At the r2SCAN+U level, dysprosium ferrite orthoferrite shows an enthalpy of formation of -2.90 eV/atom. In experiments on it, the formation enthalpy is -1370 kJ/mol, or -2.839 eV/atom (298.15 K, solid-state electrochemical cells and DSC). According to HSE06, BaZrO3 [I4/mcm] has an enthalpy of formation of -3.42 eV/atom. As measured, BaZrO3 (Pm-3m) has a formation enthalpy of -1779.5 kJ/mol (298 K). According to r²SCAN, orthorhombic Ta3SiC [Cmcm] has an enthalpy of formation of -0.67 eV/atom. At the r²SCAN level, orthorhombic Tl2CuNbS4 [Fddd] shows an enthalpy of formation of -0.78 eV/atom. According to r²SCAN, monoclinic K2CoO2 [P2_1/c] has an enthalpy of formation of -1.36 eV/atom. According to r2SCAN+rVV10, monoclinic Tl2CdTe2 [P2_1/c] has an enthalpy of formation of -0.39 eV/atom. At the r2SCAN+rVV10 level, CrVO4-type thallic phosphate shows an enthalpy of formation of -1.81 eV/atom. At the r²SCAN level, Sc5HfO2N4 [C2/m] shows an enthalpy of formation of -2.56 eV/atom. At the r²SCAN level, cubic ZnBe26Se27 [F-43m] shows an enthalpy of formation of -0.93 eV/atom. At the r2SCAN+rVV10 level, Sc3Rh5B2 [P4/mbm] shows an enthalpy of formation of -0.94 eV/atom. According to B3LYP, tetragonal Ag16InAl8B7S32 [I-4] has an enthalpy of formation of -0.68 eV/atom. According to PBEsol, tetragonal In2BiAs [I-42d] has an enthalpy of formation of -0.06 eV/atom.